When a RuCo3Ni2(110) slab [Pmmm] (8.1 Å thick film) is calculated with GGA-PBEsol, the avg. NN distance r_NN is 2.415 Å, the extent of the slab's atomic coordinates along the surface normal is 6.114 Å and the separation of the closest pair of atoms is 2.371 Å.

We ran PBE+D3(BJ) on a PbCdSe2(100) slab [Pmn21] (8.1 Å thick film) (remark: doubtful: it includes the strain energy of another functional's geometry) and found that its γ_surf is 0.47 J m⁻².

We ran GGA-PBEsol on a HfTiC(11-20) slab [R3m] (7.9 Å thick film) and found that its vacuum work function is 3.17 eV.

We ran LDA on BaNbO3 [P63/mmc] and found that its density of electronic states g(E) within roughly 0.4 eV on either side of the Fermi level is 0.220 states/eV per atom.

We ran r²SCAN on a TiSi(110) slab [Fm-3m] (9.0 Å thick film) (remark: doubtful: it includes the strain energy of another functional's geometry) and found that its γ_surf is 2.05 J m⁻².

We ran LDA on PdNiGeSi [Pmn21] and found that its density of electronic states g(E) within roughly 0.2 eV on either side of the Fermi level is 0.257 states/eV per atom.

When a Ti2PtAu(110) slab [P4/mmm] (8.0 Å thick film) is calculated with PET-OMat-S (machine-learned potential), the γ_surf is 1.66 J m⁻².

We ran HSE06 on a neutral hydrogen interstitial in RbH [I4/mmm] (biaxially strained by -2% in the (001) plane, cell of 32 atoms) and found that its calculated largest eigenvalue gap in the neighborhood of the Fermi level is 2.201 eV, its calculated energy separation between the highest filled and lowest empty states is 1.095 eV and its largest on-site spin moment is 0.032 μB. Experimentally, undoped RbH (Fm-3m) has an optical gap of 4.91 eV (at an unstated temperature, by optical transmission).